Cu5Sn (F-43m); PBEsol; formation energy 0.1 eV per atom
W3Nb (Pm-3n); HSE06; calculated band gap 0.0 eV
SrYZn4 (Immm); HISS (remark: without LO-TO splitting); highest zone-center phonon 178 cm⁻¹
monoclinic S4 Se1 Te1 Zn6 (Cm); PBEsol; bulk modulus 70 GPa
rhombohedral C1 Mg1 Ti2 (R-3m); PBEsol; formation energy -0.5 eV per atom
PtRuNi2Si2 (P4mm); PBEsol; formation energy -0.6 eV per atom
tetragonal ordered Sn0.8Ge0.2Se (I4); SevenNet-l3i5 (machine-learned potential) (remark: without LO-TO splitting); highest zone-center phonon 131 cm⁻¹
monoclinic Al5 Ti1 (C2/m); HSE12s; calculated band gap 0.0 eV
MgSc3Cu2 (P4/mmm); OFR2; formation energy -0.2 eV per atom
hexagonal Cd1 Si1 Sr1 (P63/mmc); r2SCAN; volume 27 Å³ per atom
tetragonal Cd4 Sc1 Zr3 (I4mm); PBEsol; elastic constant C33 115.1 GPa; elastic constant C44 65.17 GPa; Poisson's ratio (Hill average) 0.302; longitudinal speed of sound in a polycrystal 4.269 km/s; transverse speed of sound in a polycrystal 2.272 km/s; elastic Debye temperature 273.1 K
MnAsSe4 (P-1); LDA; magnetic moment 0.4 μB per atom
Ba2MgSe3 (Immm); PET-MAD-S 1.6 (machine-learned potential); shear modulus (Hill average) 23.70 GPa; Young's modulus (Hill average) 60.35 GPa; Poisson's ratio (Hill average) 0.273; longitudinal speed of sound in a polycrystal 3.979 km/s; transverse speed of sound in a polycrystal 2.223 km/s; elastic Debye temperature 234.8 K
NiCu2Sn4 (C2/m), +2% uniaxial strain along [001], other dimensions held; PBEsol (remark: without LO-TO splitting); highest zone-center phonon 222 cm⁻¹
trigonal Cs1 In1 O8 W2 (P-3m1); PET-OMat-S (machine-learned potential); volume 22 Å³ per atom
epsilon-TiO, +4.5% biaxial strain in the (0001) plane; rSCAN; volume 11 Å³ per atom; vs lab value: unstrained TiO (Fm-3m): volume = 9.89 Å³/atom (diffraction)
tetragonal Ga2 Ge1 Li1 (P4/mmm); MS-B86bl; density of states within about 0.2 eV of the Fermi level 0.301 states/eV per atom
trigonal Mg2 N2 Zr1 (P-3m1), -2% uniaxial strain along [0001]; PET-OMat-S (machine-learned potential); volume 14 Å³ per atom
trigonal In1 Mg1 Pd1 Sn1 (P3m1); optB86b-vdW; density of states within about 0.2 eV of the Fermi level 0.361 states/eV per atom; mean Fermi velocity 8.366 10⁵ m/s
Al5P2As3 (I-4m2), -1% biaxial strain in the (110) plane; r2SCAN; static dielectric constant 10
SiGe3O8 (P-4), +1.2% biaxial strain in the (001) plane; MACE-MPA-0 (machine-learned potential) (remark: without LO-TO splitting); highest zone-center phonon 986 cm⁻¹
tetragonal Al2 Ga1 N2 Sb1 (I-4m2); PET-OMat-S (machine-learned potential); elastic constant C11 51.64 GPa; elastic constant C12 169.9 GPa; elastic constant C13 61.53 GPa; elastic constant C33 86.07 GPa; elastic constant C44 -0.66 GPa
tetragonal Al1 Au1 S2 (P42/m); MACE-MPA-0+D3(BJ) (machine-learned potential); bulk modulus 18 GPa
cubic Cu3 Ge1 (Pm-3m); vdW-DF3-opt2; density of states within about 0.2 eV of the Fermi level 0.325 states/eV per atom; mean Fermi velocity 9.701 10⁵ m/s